Calculated properties

HSEsol predicts that Ba17HgSb6(BO3)6 (space group P31m) has a computed energy gap including spin-orbit interaction of 1.67 eV, a calculated density of 5.22 g/cm³ and a signed distance to the hull of all other phases (positive above) of 16 meV/atom.
DFT-HSE06 gives Ca15Ag16Zn(PO4)16 (space group P1) a computed energy gap of 4.01 eV.
DFT-HSE06 predicts that CdMgS<sub>2</sub> (space group Pna2<sub>1</sub>) has a computed energy gap of 3.32 eV.
r2SCAN+D4 predicts that GeSiSe4 (space group P21) has a compression modulus of 15 GPa.
r2SCAN+rVV10 gives In<sub>2</sub>MgK<sub>2</sub>Cs<sub>2</sub>As<sub>4</sub> (space group Pbcm) an E<sub>form</sub> of -0.68 eV/atom.
DFT-r2SCAN predicts that HgIr<sub>8</sub>W (space group I4/mmm) has a magnetization M of 0.00 Bohr magnetons per atom.
r2SCAN+rVV10 gives Ir<sub>2</sub>FrB<sub>2</sub> (space group I4/mmm) an atomic volume of 20.8 Å^3/atom.
G₀W₀@r2SCAN, before the exciton predicts that SnTi<sub>2</sub>O<sub>6</sub> (space group C2/c) has a computed G₀W₀ quasiparticle gap (excitonic effects neglected) of 4.41 eV.
the study of a defect in HSE06 (with r2SCAN's lattice and size correction) predicts that Li at the Be position in Be<sub>4</sub>BPS<sub>4</sub> (space group R3m) has a HSE06 acceptor ionisation energy of the defect, measured from the top of the valence band of 0.32 eV and a deepest defect level from the nearest band edge (HSE06) of 0.32 eV.
DFT-r2SCAN gives AlCsTe<sub>2</sub> (space group C2/c) a calculated density of 4.09 g/cm³, a signed distance to the hull of all other phases (positive above) of -98 meV/atom and a cohesive energy of 3.22 eV/atom.
DFT-r2SCAN predicts that a He interstitial defect in WLu<sub>2</sub>O<sub>6</sub> (space group P4<sub>2</sub>/mnm) has a binding energy of an extra helium atom to the host lattice of -1.00 eV, a partial atomic volume of a single added He atom of 0.4 Å3 and a change in the cell's net magnetic moment due to a single helium interstitial of 0.00 Bohr magnetons.
DFT-r2SCAN gives K2ZnTe2 (space group Ibam) a compression modulus of 19 GPa.
RPBE gives the (001) surface of Cu11As (space group P4/mmm) a DFT (RPBE) adsorption energy for H* of 0.05 eV, a RPBE-calculated adsorption energy E<sub>ads</sub> for CH<sub>3</sub> of 1.21 eV and a RPBE adsorption energy of H relative to that of CH<sub>3</sub> of -1.16 eV.
r2SCAN+U predicts that W<sub>2</sub>FeK<sub>6</sub>O<sub>12</sub> (space group C2/m) has a relative mass loss Δm/m<sub>0</sub> for the first O<sub>2</sub> release step of 2.8 %.
DFT-r2SCAN predicts that TiGe<sub>2</sub>O<sub>6</sub> (space group Pbcn) has an electronic dielectric permittivity ε<sub>el</sub> (r2SCAN meta-GGA) of 5.02.
DFT-r2SCAN gives AlGaP<sub>2</sub> (space group Pmc2<sub>1</sub>) a calculated density of 3.23 g/cm³, a signed distance to the hull of all other phases (positive above) of 11 meV/atom and a cohesive energy of 3.93 eV/atom.
DFT-r2SCAN gives the (113) surface of MgCdSe2 (space group P-4m2) a specific surface energy of 0.58 J/m^2.
DFT-r2SCAN gives LiTaWO6 (space group P42nm) a hole self-trapping energy of 0.59 eV and an energy of the self-trapped hole level above the valence band maximum of 1.64 eV.
r2SCAN+rVV10 gives double perovskite WCdSr<sub>2</sub>O<sub>6</sub> (101) (space group P2<sub>1</sub>/c) (remark: perhaps lowered by a distortion) a specific surface energy of 1.32 J/m^2.
BEEF-vdW gives Al<sub>8</sub>LaSr<sub>3</sub> (space group Pmma) an atomic volume of 24.7 Å^3/atom.
r2SCAN+rVV10, against HSE06's band edges gives In on Sn's site in YSnI5 (space group C2/m) an E<sub>C</sub> − E<sub>D</sub> of 2.12 eV, an acceptor ionisation energy (E<sub>A</sub> − E<sub>V</sub>) of 1.25 eV, a trap depth of the deepest defect level, relative to the nearest band edge of 1.25 eV, an acceptor PL peak energy of 1.33 eV and a classical capture barrier height in the configuration coordinate diagram of 0.83 eV.
DFT-r2SCAN predicts that IrOsSiP<sub>7</sub> (120) (space group P1) (remark: may be polar) has a specific surface energy of 1.51 J/m^2.
Measurements on ZrGeO4 (I41/a) find a volume of 10.41 Å³/atom (diffraction). DFT-r2SCAN predicts that scheelite ZrGeO<sub>4</sub> has an atomic volume of 10.5 Å^3/atom.
DFT-r2SCAN predicts that Hf<sub>3</sub>GeSi<sub>5</sub> (331) (space group Cmcm) has a specific surface energy of 1.53 J/m^2.
DFT-HSE06 predicts that SnAg<sub>4</sub>Ge<sub>3</sub>P<sub>4</sub>H<sub>12</sub>I<sub>8</sub>Br<sub>4</sub> (space group P1) has an atomic volume of 28.5 Å^3/atom.
r2SCAN+rVV10 predicts that Bi<sub>2</sub>O<sub>6</sub>S (space group C2/c) has a compression modulus of 110 GPa.
DFT-r2SCAN predicts that OsDy<sub>3</sub> (space group Pnma) has a lowest antisite pair formation energy of 4.08 eV.
DFT-r2SCAN gives the neutral O vacancy in Ag<sub>2</sub>CaO<sub>4</sub> (space group I4<sub>1</sub>/a) a total magnetic moment difference (cell with one vacancy minus perfect cell) of 0.00 Bohr magnetons.
HSE06+D3 predicts that Sn<sub>19</sub>In<sub>2</sub>Sr<sub>19</sub>O<sub>40</sub> (space group P1) has a computed energy gap including spin-orbit interaction of 1.34 eV, a calculated density of 5.26 g/cm³ and a signed distance to the hull of all other phases (positive above) of 187 meV/atom.
r2SCAN+rVV10 gives RhBiBa<sub>2</sub>O<sub>5</sub> (space group Cmcm) a compression modulus of 97 GPa.
DFT-r2SCAN gives AgZr<sub>2</sub>H<sub>3</sub> (space group P4/mmm) an E<sub>form</sub> of -0.47 eV/atom.
the study of a defect (r2SCAN+rVV10, against HSE06's band edges, with one trapped carrier's self-interaction removed) predicts that Li at the Be position in Be<sub>4</sub>ZnSe<sub>5</sub> (space group I-4) has an E<sub>form</sub> (mid-gap Fermi level, growth conditions favoring the defect) of -0.11 eV.